When Rb4TeO5 (space group P-1) is calculated with r2SCAN, the ΔHf is -1.51 eV per atom.
We ran r2SCAN+U on Mg4VO5 (space group I4/mmm) (temperature: 300) and found that its r2SCAN+U BTE 4ph share of heat-carrying phonon scattering at T = 300 K is 7.9 %, its Λ50 (r2SCAN+U phonon BTE, 300 K) is 36.6 nm and its Δκ_lat/κ_lat on full isotopic enrichment of every element (r2SCAN+U, 300 K) is 5.6 %.
We ran r2SCAN on orthorhombic MoRuP and found that its calculated VBM–CBM gap is 0.00 eV. Experiment gives it a band gap of 0 eV (a metal, no gap).
We ran r2SCAN on Cs2TlCuVTe4 (space group P2_12_12_1) (remark: the magnetic order is undecided) and found that its magnetic moment per atom is 0.00 μB/atom.
We ran phonons alone in r2SCAN, at 300 K on Li3Pd2Be13 (space group P-6m2) (spin-orbit: if heavy) and found that its resistivity due to electron-phonon scattering at 300 K is 36.34 micro-ohm cm and its r2SCAN electron mean free path at 300 K, including any spin-orbit correction is 5.0 nm.
We ran r2SCAN+rVV10 on orthorhombic germanium monosulfide (space group Pnma) and found that its modulus of elasticity in shear is 24 GPa and its Young modulus is 56 GPa.
When GePS (space group P222_1) is calculated with HSE06+D3, the mean phonon thermal conductivity κph at 300 K for isotopically pure material (Boltzmann transport, HSE06) is 8.44 W m⁻¹ K⁻¹.
We ran PBEsol on ordered Sr0.25Ca0.75AlSi (space group P-6m2) and found that its ω_log is 7.5 meV, its clean-limit London penetration depth is 78 nm, its ξ0 (clean limit) is 33 nm, its spread of SC gap Δ(k) over the FS is 76 % and its product λ⟨ω²⟩ of EPC constant and mean square phonon frequency is 235 meV².
When NbTeSe4 (space group P2_1/c) is calculated with vdW-DF3-opt2, the ΔHf is -0.39 eV per atom.
When TlInGaI3 (space group P2_1/m) (gap: HSE06, wavelength: 589, thickness: 500) is calculated with r2SCAN with independent particles and HSE06's gap, the spread of the absorption onset energy E_onset between polarisations is 0.32 eV, the abs. coeff. (589 nm) is 0.00 per μm, the maximum theoretical power conversion efficiency (PCE) of a solar absorber layer 500 nm thick is 15.7 % and the high-frequency dielectric constant ε∞ in the independent-particle approximation is 7.69.
When IrV3O9 (space group C2/c) is calculated with HSE06, the lattice thermal conductivity along the most conductive direction at 300 K from the Boltzmann transport equation with HSE06 is 1.81 W m⁻¹ K⁻¹.
When LiMnF3 (space group P3c1) is calculated with r2SCAN+U, the modulus of elasticity in shear is 18 GPa and the Young modulus is 48 GPa.
When YPaO4 (space group P4/mmm) (temperature: 300) is calculated with HSE06, the BTE-predicted c-direction phonon thermal conductivity κph at 300 K in HSE06 is 9.31 W m⁻¹ K⁻¹.
When Cu(BF4)F (space group P2_12_12_1) is calculated with r2SCAN+U+rVV10, the ρ is 3.65 g/cm3.
We ran r2SCAN on CuBeSi3 (space group R3m) and found that its ΔHf is 0.06 eV per atom.
We ran r2SCAN's bands fitted to HSE06's (with spin-orbit coupling) on Cu2HgSiTe3S (space group Cm) and found that its HSE06+SOC band gap of the bands used is 0.70 eV.
We ran r2SCAN on Zr2CoCuSn2 (space group P-4m2) and found that its ρ is 7.75 g/cm3, its energy above the convex hull of competing phases is -79 meV atom⁻¹ and its E_coh per atom is 4.95 eV per atom.
We ran r2SCAN+U+rVV10 on KCoO2 (space group P21/c) and found that its ΔHf is -1.36 eV per atom.
When TlMoBr4 (space group P21/c) (temperature: 300) is calculated with Boltzmann equation in r2SCAN (remark: without scattering by spins), the isotropic average of the lattice thermal conductivity tensor at 300 K (Boltzmann transport, r2SCAN meta-GGA) is 0.19 W m⁻¹ K⁻¹, the smallest principal value of the lattice thermal conductivity tensor at 300 K from the Boltzmann transport equation with r²SCAN is 0.13 W m⁻¹ K⁻¹ and the κL anisotropy (max/min) at 300 K from the r²SCAN phonon BTE is 2.19.
When Na5Ca2N (space group R-3m) is calculated with r2SCAN, the volume is 31.5 Å^3/atom.
We ran r2SCAN on a (101)-oriented Mo4RuSi3 surface (space group I4/mcm) and found that its work function φ is 4.66 eV.
We ran r2SCAN on Zr4P3Te (space group P-6m2) and found that its volume is 20.1 Å^3/atom.
We ran a fit to the RPA's screening (on r2SCAN's bands) on Ra2SiO4 (space group P-3m1) and found that its screening wave vector is 1.36 Å⁻¹.
When La2Rh5PdB4 (space group Pmmm) (spin-orbit: if heavy) is calculated with r2SCAN, the logarithmic moment ω_log of the Eliashberg spectral function at the r2SCAN level, after any spin-orbit correction is 14.6 meV, the intrinsic London penetration depth from r²SCAN, with any correction for spin-orbit coupling is 53 nm, the r2SCAN superconducting coherence length in the clean limit, including any spin-orbit correction is 235 nm, the relative spread of the superconducting gap over the Fermi surface (r2SCAN, with any SOC correction) is 105 % and the λ × mean-squared phonon energy from r2SCAN (SOC correction included, if any) is 382 meV².